crystal	symmetry	system	functional	remark	result	measured
Ca23MgTi4O32	Cmmm, no. 65	-	r2SCANh	-	mass per unit volume 3.33 g/cm³; E_hull (compound itself excluded from the hull) 27 meV/atom	-
Y5Nb2O12	P-1, no. 2	neutral oxygen monovacancy, under oxygen-rich conditions	DFT-r2SCAN	-	formation enthalpy 6.0 eV	-
Ge2Te3	P-31c, no. 163	-	DFT-HSE06	-	calculated band-gap energy 1.1 eV	-
HgCd2O3	R-3m, no. 166	-	G0W0 with the Wannier-Mott model (from r2SCAN)	estimated for the indirect exciton, with the direct one at 1.37 eV, and with the binding by the Wannier-Mott model	calculated optical gap E_opt from G_0W_0 plus the Bethe-Salpeter equation 1.21 eV	-
Zr3ZnN(011) surface	Cmcm, no. 63	-	DFT (LDA)	-	work function Φ 3.8 eV	-
Ba3Ta6Si4O26	P-62m, no. 189	-	DFT-r2SCAN	-	calculated band-gap energy 3.6 eV	-
Y2Co2Al	Immm, no. 71	-	DFT-r2SCAN	the magnetic order is undecided	largest site-resolved magnetic moment 1.49 μ_B; μ_0M_s 0.28 T; spin polarization ratio at the Fermi energy (absolute value) 18 %; energy by which FM order is favored over the best competing order 3 meV per magnetic atom	-
SrGeO3	Pm-3m	Cr on Ge's site	the study of a defect (r2SCAN, against HSE06's band edges)	-	E_form (mid-gap Fermi level, growth conditions favoring the defect) -0.03 eV	-
MnAl2Si(21-30) surface	P6_3/mmc, no. 194	-	DFT-r2SCAN	-	surface energy γ 1.5 J m-2	-
Ca7Ag16HgTe16	C2/m, no. 12	-	HSEsol	-	ΔHf -0.7 eV atom⁻¹	-
Y4Si3	I-43d, no. 220	compare: mixture	RPBE	-	V0 (RPBE) 24.79 Å3/atom; RPBE formation energy -0.741 eV atom⁻¹	-
C40 TaSi2	P6_422, no. 181	-	DFT-r2SCAN	-	cell volume per atom 14 Å3/atom	volume 14.47 Å³/atom (diffraction)
Cu2CdSiTe4	Pmn2_1, no. 31	-	r2SCAN+rVV10	-	calculated band-gap energy 0.8 eV	-
Rb2CuTaSe4	Fddd	-	r2SCAN+rVV10	-	calculated band-gap energy 2.2 eV	-
ordered Ge0.5Si0.5S2(112) surface	I-4, no. 82	-	DFT-r2SCAN	-	surface energy γ 0.6 J m-2	-
Mn3N	P6_322, no. 182	face: (1 0 0)	optB86b-vdW	-	E_surf of the energetically most favourable (100) termination 2.23 J m-2	-